{"formula": "SrCd2P2", "sg": "P-3m1, No. 164", "xc": "GGA-PBE", "calculated bandgap energy [eV]": 0.72, "measured": "band gap 1.29 eV (a direct gap, at 298 K, by photoluminescence, on a powder)"}
{"formula": "Cs2BiF5", "sg": "I4mm, No. 107", "xc": "G0W0 with spin-orbit coupling", "calculated bandgap energy [eV]": 7.91}
{"formula": "LiCl·H2O", "sg": "Cmcm, No. 63", "xc": "r²SCAN+rVV10", "calculated bandgap energy [eV]": 6.17}
{"formula": "Tl3InCl6", "sg": "P2_1/c, No. 14", "xc": "HSE", "calculated bandgap energy [eV]": 3.87}
{"formula": "sodium zirconium chloride", "sg": "P-31m, No. 162", "xc": "HSE06+D3", "calculated bandgap energy [eV]": 4.90}
{"formula": "Y2CI", "sg": "P6_3/mmc, No. 194", "xc": "r²SCAN", "calculated bandgap energy [eV]": 0.00}
{"formula": "Sr2Sb2O2S3", "sg": "C2, No. 5", "xc": "DD-r²SCANH with spin-orbit coupling", "calculated bandgap energy [eV]": 2.39, "measured": "Sr2Sb2O2S3 (P21/c): band gap 2.44 eV (powder, diffuse reflectance)"}
{"formula": "LiNi2RhO6", "sg": "Cm, No. 8", "xc": "r²SCAN", "calculated bandgap energy [eV]": 0.00}
{"formula": "Rb2NaPrAs2", "sg": "P-4m2, No. 115", "xc": "HSE", "remark": "4f levels left out", "calculated bandgap energy [eV]": 1.88}
{"formula": "BaPbP2S6", "sg": "P2_1, No. 4", "xc": "r²SCAN+rVV10", "calculated bandgap energy [eV]": 3.03}
{"formula": "LaCo2Ni2B4", "sg": "P-4, No. 81", "xc": "GGA-PBE", "calculated bandgap energy [eV]": 0.00}
{"formula": "YMoIBr5", "sg": "F222, No. 22", "xc": "r²SCAN", "calculated bandgap energy [eV]": 2.07}